Crystal; Space group; Theory; Atomic volume [A^3/atom]; lab value
C22H18O8; P-1; r²SCAN+rVV10; 9.1; volume = 9.90 Å³/atom (298 K, diffraction)
C4H5AgN2; P2_1/c; r²SCAN+rVV10; 9.7; volume = 8.44 Å³/atom (293 K, diffraction)
Ag6TaVS8 (silver tantalum vanadium sulfide); P-4m2; r²SCAN+rVV10; 26.6; -
Nb-Co-Al compound Nb6CoAl2; P-62m; r2SCAN meta-GGA; 16.9; -
Y2TiSnO7 (yttrium titanium tin oxide); Imma; r2SCAN meta-GGA; 12.2; -
Ag2Au3F6 (silver gold fluoride); R-3c; r2SCAN meta-GGA; 15.5; -
Sc-Ni-In compound ScNi8In3; P3m1; r2SCAN meta-GGA; 13.5; -
Zr6NbIn5; Cmmm; r2SCAN meta-GGA; 21.8; -
MnPd6Te (manganese palladium telluride); P4/mmm; r2SCAN meta-GGA; 15.8; -
C12H13NO8; P-1; r²SCAN+rVV10; 9.1; -
Ba-Sr-Zn compound BaSr4Zn2; Cmmm; r2SCAN meta-GGA; 42.3; -
La2PtZn3; Pmm2; r2SCAN meta-GGA; 22.7; -
FrPd2S3 (francium palladium sulfide); R-3m; r²SCAN+rVV10; 25.4; -
C11H8N4; P2_1/m; r²SCAN+rVV10; 9.5; volume = 10.39 Å³/atom (293 K, diffraction)
Fe-Ni-Ir compound Fe5Ni6Ir; Immm; r2SCAN meta-GGA; 11.5; -
Y2ScZnO; P4/mmm; r2SCAN meta-GGA; 19.4; -